ordered Sc2S0.5Se2.5 (#12), under uniaxial strain of +2.4% in the [100] direction by DFT (PBEsol) → average volume per atom 22.9 Å^3/atom
ordered Ga0.5In0.5S (#166) by SCAN+rVV10 → average volume per atom 20.7 Å^3/atom
AlSnO3 (P-31m) by SevenNet-0 (machine-learned potential) → average volume per atom 14.3 Å^3/atom
NiFeCaSi2 (#119), (001) in-plane biaxial strain of -2% by hybrid DFT (HSE06) → average volume per atom 14.5 Å^3/atom
ZnPbHg6Se8 (Pm) by DFT (r2SCAN) → average volume per atom 29.7 Å^3/atom
Co9CrSc2 (#123) by PET-OMat-S (machine-learned potential) → average volume per atom 12.0 Å^3/atom
Ni2PtGe4 (#166), (0001) in-plane biaxial strain of +2.4% by optPBE-vdW → average volume per atom 16.7 Å^3/atom
Hg4SSe2Te (P4mm) by PET-MAD-S 1.6 (machine-learned potential) → average volume per atom 24.6 Å^3/atom
AuAgCl4 (#12) by rev-vdW-DF2 → average volume per atom 26.2 Å^3/atom; vs experimental value: AuAgCl4 (C2/c): volume = 24.88 Å³/atom (diffraction)
AgMg2SrSi (#107) by optPBE-vdW → average volume per atom 23.9 Å^3/atom
Mg2SnF6 (#189) by SevenNet-0 (machine-learned potential) → average volume per atom 14.0 Å^3/atom
Ge6Se5Te (C2/m), +1.5% uniaxial strain along [100] by PET-MAD-S 1.6 (machine-learned potential) → average volume per atom 23.9 Å^3/atom
Zn2Hg2CdTe5 (#160) by Stillinger-Weber (force field) → average volume per atom 31.5 Å^3/atom
S (#15), at a pressure of 3 GPa by rev-vdW-DF2 → average volume per atom 20.9 Å^3/atom; vs experimental value: S (C2/c) at ambient pressure: volume = 24.55 Å³/atom (163 K, diffraction)
Sr2TaO4 (I4/mmm) by DFT (r2SCAN) → average volume per atom 14.6 Å^3/atom
Ag2NiY3 (#123) by DFT (r2SCAN) → average volume per atom 22.2 Å^3/atom
Sn3Te (I-4) by DFT (r2SCAN) (remark: doubtful: this method may have relaxed the cell to another structure than the given one) → average volume per atom 33.5 Å^3/atom
InAl4N5 (Imm2) by LAK → average volume per atom 11.4 Å^3/atom
GaPdY (#189), (0001) in-plane biaxial strain of -0.8% by DFT (r2SCAN) → average volume per atom 19.4 Å^3/atom
CoZr2Ge (#11) by vdW-DF3-opt2 → average volume per atom 17.5 Å^3/atom
L21 GaCo2Fe by DFT (r2SCAN) → average volume per atom 11.4 Å^3/atom; vs experimental value: volume = 11.80 Å³/atom (diffraction)
PbGe3Te4 (#166) by MACE-MPA-0 (machine-learned potential) → average volume per atom 29.1 Å^3/atom
Pd5PtCo (#160) by DFT (PBEsol) → average volume per atom 14.1 Å^3/atom
Mo5Al2 (#166) by EAM (force field) → average volume per atom 16.2 Å^3/atom
OsV3Hf2 (#166) by DFT (PBEsol) → average volume per atom 15.9 Å^3/atom
InNb2O6 (#12), at a pressure of 16 GPa by DFT (PBEsol) → average volume per atom 11.7 Å^3/atom
ZnCa2NSb (#11), (100) in-plane biaxial strain of -1% by DFT (PBEsol) → average volume per atom 21.0 Å^3/atom
Mo9Nb2Ti (#71) by DFT (r2SCAN) → average volume per atom 16.0 Å^3/atom
AuRhS2 (P2/c) by PET-OMat-S (machine-learned potential) → average volume per atom 18.8 Å^3/atom
Al2WTi2 (#12), at a pressure of 15 GPa by BEEF-vdW → average volume per atom 14.7 Å^3/atom
Pb3Y4Si5 (#5) by hybrid DFT (HSE06) → average volume per atom 24.1 Å^3/atom
Al2CuO4 spinel, under uniaxial strain of +0.5% in the [001] direction by CHGNet 0.3.0 (machine-learned potential) → average volume per atom 9.7 Å^3/atom; vs experimental value: unstrained Al2CuO4 (Fd-3m): volume = 9.40 Å³/atom (diffraction)